monoclinic Rb₂NbO₂(AsO₄) in P2₁/m, No. 11 was studied in r²SCAN, where its volume equals 17.2 Å³/atom.
tetragonal Ti₅Te₂ in I4/mmm, No. 139 was studied in r2SCAN+D4, where its volume equals 20.8 Å³/atom.
LiMgAuSb in F-43m was studied in r²SCAN, where its volume equals 19.7 Å³/atom.
orthorhombic CsTl(NO₃)₂ in Pmm2, No. 25 was studied in r²SCAN, where its volume equals 16.6 Å³/atom.
Within HSE, Ba2B3S6F in P-6 is found to have a volume of 27.8 Å³/atom.
Within r²SCAN, CsCdAsO4 in Cc is found to have a volume of 19.6 Å³/atom.
monoclinic bismuth tantalate in C2/c, No. 15 was studied in HSE, where its volume equals 13.2 Å³/atom. Experiment gives BiTaO4 (Pnna) a volume of 13.72 Å³/atom (diffraction).
Within r²SCAN, tetragonal Cu₃TaPdTe₄ in P4̄2m, No. 111 is found to have a volume of 24.3 Å³/atom.